Simulation summary

At the B3LYP level, perovskite europium manganite shows an elastic stiffness c33 of 238 GPa, an elastic stiffness c44 of 94.0 GPa and an elastic stiffness c66 of 80.3 GPa.
At the B3LYP level, Cs₃Bi₂Br₉ (cesium bismuth bromide) (P3̄m1, #164) (geometry optimized at the r²SCAN+rVV10 level) shows a theoretical E_gap of 3.53 eV. In the lab, it shows a band gap of 2.56 eV (undoped).
According to vdW-DF2, rock-salt SrSe (Fm-3m) has an elastic stiffness c33 of 89.5 GPa, an elastic stiffness c44 of 21.2 GPa and an elastic stiffness c66 of 21.2 GPa.
At the GGA-PBE level, tetragonal BaO2 (I4/mmm) (remark: of the electrons alone, at long wavelengths) shows a n of 1.88 and a n_max − n_min of 0.0495. In the lab, BaO2 (I4/mmm) shows a refractive index of 1.775 (at 589 nm, middle principal value).
According to HSEsol, Ba6BiB3S12 (P21/c) has an E_form of -1.58 eV per atom.
At the GGA-PBE level, Sr₄V₂O₂₁Se₆ (Fdd2, #43) shows a volume of 16.1 Å³ per atom. Measurements on it find a volume of 14.90 Å³/atom (296 K, diffraction).
At the revPBE+D3 level, trirutile magnesium tantalate shows a unit cell dimension a of 4.741 Å and a cell parameter along the c axis of 9.217 Å. In experiments on it, a = 4.71, c = 9.2 Å (tetragonal, FeTa2O6 type).
According to LDA, Mn₂BaP₂ (I4/mmm, #139) has a volume of 17.2 Å³ per atom. In the lab, it shows a volume of 21.29 Å³/atom (diffraction).
According to r2SCAN0, tetragonal bismuth oxyiodide (P4/nmm, #129) has a highest Γ-point phonon frequency including LO-TO splitting of 526 1/cm.
At the HSEsol level, beta-CdP2 (P43212) shows an E_form of -0.18 eV per atom.
According to rVV10, ZrSiS (zirconium silicon sulfide) (P4/nmm, #129) has an E_form of -1.20 eV per atom.
At the optB86b-vdW level, CuFeS₂ (copper iron sulfide) (I4̄2d, #122) (remark: without LO-TO splitting) shows a top zone-centre optical mode of 371 1/cm.